Task: estimate the PBEsol result for TaWMo<sub>6</sub> intermetallic (Pm, No. 6) (biaxially strained by +1% in the (001) plane, cell otherwise fixed).
Answer: ⟨d<sub>NN</sub>⟩ 2.706 Å, shortest Ta–X distance (X in the first shell) 2.759 Å and distance from Ta to its farthest first-shell neighbor 2.781 Å

Q: What does PBEsol give for Sn3Sb2 (Pn-3m) (+2% biaxial strain in the (001) plane, other dimensions held)?
A: The ⟨d<sub>NN</sub>⟩ is 3.097 Å, the shortest Sb–X distance (X in the first shell) is 3.097 Å and the distance from Sb to its farthest first-shell neighbor is 3.097 Å.

Task: estimate the r2SCAN result for rutile magnesium fluoride (P4<sub>2</sub>/mnm, No. 136) ((001) in-plane biaxial strain of +0.5%).
Answer: calculated bandgap energy 8.01 eV
Experiment gives unstrained MgF2 (P42/mnm) a band gap of 12.4 eV (reflectance).

Q: What does r2SCAN give for CuMn<sub>7</sub>C<sub>2</sub> (copper manganese carbide) (P4/mmm, No. 123)?
A: The DOS at E<sub>F</sub> is 0.678 states/eV per atom, the spin polarization around the Fermi energy is 36.19 % and the largest on-site spin moment is 3.683 Bohr magnetons.

Q: What does rSCAN give for Pb2Zn2SeSTe2 (P3m1) (remark: doubtful: the cell isn't fully relaxed)?
A: The hole effective mass m<sub>h</sub>* harmonically averaged over directions is 0.518 m_e.

Q: What does LDA (VWN) give for InCd<sub>3</sub> intermetallic (Pm-3m, No. 221)?
A: The DOS within ~0.2 eV of E<sub>F</sub> is 0.339 states/eV per atom and the Fermi-surface average of v<sub>F</sub> is 14.39 10⁵ m/s.

Q: What does MACE-MPA-0 (machine-learned potential) give for Mg2TiSnO6 (R3)?
A: The elastic stiffness c44 is 65.99 GPa, the Poisson's ratio (Voigt–Reuss–Hill average) is 0.289, the longitudinal acoustic velocity (polycrystalline average) is 7.420 km s⁻¹, the transverse wave speed c<sub>T</sub> in a polycrystalline solid is 4.042 km s⁻¹ and the Debye temperature (elastic) is 599.8 K.

Task: estimate the SCAN result for La<sub>2</sub>RuAlO<sub>6</sub> (lanthanum ruthenium aluminum oxide) (Fm-3m, No. 225).
Answer: net magnetic moment μ 0.10 Bohr magnetons per atom